Calculated properties

Compound; Symmetry; Case; lab value; Method; Remark; Volume [A^3/atom]
Al3Ga3S6TeSe2; Cm; -; -; PET-OMAD-S (machine-learned potential); -; 22.9
ScPt2Ga; P4/mmm; -; -; GGA-PBEsol; -; 16.0
CaYIr2Ga; Imm2; -; -; HISS; -; 20.0
Cr2CN; Pmma; -; -; PET-OMat-S (machine-learned potential); -; 8.3
hexagonal CdSe; -; -; volume 28.05 Å³/atom (diffraction); Stillinger-Weber (force field); -; 27.7
CsCrP2S7; C2; -; volume 24.93 Å³/atom (290 K, diffraction); SevenNet-l3i5 (machine-learned potential); -; 27.7
TiO; P-62m; +1.5% isotropic strain within the (0001) plane; unstrained TiO (Fm-3m): volume 9.11 Å³/atom (diffraction); PET-OMat-S (machine-learned potential); -; 10.7
Li3NiH6; C2/m; -; -; r²SCAN; -; 7.8
Ta2Zn; Fmmm; +2% uniaxial strain parallel to [010]; -; GGA-PBEsol; -; 16.6
AgRbSn2O3; R-3m; -; -; r²SCAN; -; 20.4
V5Pd; C2/m; -0.75% isotropic strain within the (001) plane; -; HSE; -; 13.1
Mn3Pt7; C2/m; -3% uniaxial strain parallel to [010]; -; GGA-PBEsol; -; 14.4
Co2PtPd; Pmmm; -; -; GGA-PBEsol; -; 12.8
Ti4CoNi3Si4; Pm; -3% uniaxial strain parallel to [010]; -; PET-OMat-S (machine-learned potential); -; 13.0
Fe7InN2; Fm-3m; +0.75% isotropic strain within the (001) plane; -; GGA-PBEsol; -; 10.8
V11Fe; Immm; -; -; HSE; doubtful: it relaxed to a cell whose proportions differ from the given one's by over 8%; 12.7
Ti2NiF9; P-3m1; -; -; HSE; doubtful; 14.6
Hf3NbO8; Cmmm; -1% uniaxial strain parallel to [001]; -; MACE-MPA-0 (machine-learned potential); -; 10.8
Pd2InBi3; Amm2; -; -; r²SCAN; -; 25.0
Hf3ZrS8; R-3m; +1.2% uniaxial strain parallel to [1-100]; -; HSE06+D3; -; 23.5
Au2CdGeS4; Pmn21; +0.8% isotropic strain within the (100) plane; -; r²SCAN; -; 23.6
Cs2ZnSi; Cmcm; -3% biaxial strain in the (001) plane; -; HSE; -; 37.6
Ca3Mg6Sb2PAs3; P31m; -; -; BEEF-vdW; -; 25.4
MnPt2Ga; Fm-3m; -; -; r²SCAN; -; 14.8